DFT results

compound, symmetry, system, method, remark, result, lab value
alpha-Bi2O3, -, +1.5% biaxial strain in the (010) plane, r2SCAN, -, mh* (harmonic average over directions) 1.193 m₀; E(ε) − E(0) 2.754 meV/atom; average in-plane stress (σxx + σyy)/2 (tensile > 0) 1.927 GPa, -
Li2PdO2, "Immm, orthorhombic", "+3% biaxial strain in the (100) plane, other dimensions held", B3LYP+D3(BJ), -, calculated minimum direct band gap 3.872 eV, -
WTi3O8, C222, -1.5% biaxial strain in the (010) plane, PBEsol, -, lattice parameter a 5.358 Å; length of lattice vector b 9.735 Å; unit-cell edge length c 5.361 Å; calculated density 5.409 g/cm³; ⟨dNN⟩ 1.931 Å; distance from oxygen to the closest atom in its first coordination shell 1.909 Å, -
Al2Pt, P4/mmm, -, MACE-MPA-0 (machine-learned potential), doubtful: it relaxed to a cell whose proportions differ from the given one's by over 8%, ΔHf -0.61 eV/atom, Al2Pt (Fm-3m): formation enthalpy -252 kJ/mol (quoted from the de Boer and Pretorius compilations)